compound & symmetry & case & theory & remark & result & experiment \\
\hline
cubic Al$_8$AsN$_7$ & F$\bar{4}$3m & - & PET-OMat-S (machine-learned potential) & - & mean lattice thermal conductivity at 300 K 41.25 W/(m K); mean lattice thermal conductivity at 300 K with a single isotope of each element 41.26 W/(m K) & - \\
thorianite (thorium oxide) & - & at p = 6 GPa & GGA-PBEsol & - & volume 13.9 Å³/atom & ThO2 (Fm-3m) at ambient pressure: volume 14.63 Å³/atom (diffraction) \\
monoclinic lanthanum scandate & P2$_1$/m & - & HSE06+BSE & doubtful & binding energy of the lowest direct exciton 0.646 eV; energy of the lowest bright exciton 4.782 eV; refractive index at 589 nm with excitons 2.018 & LaScO3 (Pnma): refractive index 2.15 (film, ellipsometry at 400 nm) \\
Ti3Ga & Cmcm & on the lattice of Ti3Si & r2SCAN meta-GGA & doubtful: the average over energy may be far from the value at the Fermi level itself, and can even change the other way & density of states within about 0.2 eV of the Fermi level 0.765 states/eV per atom & - \\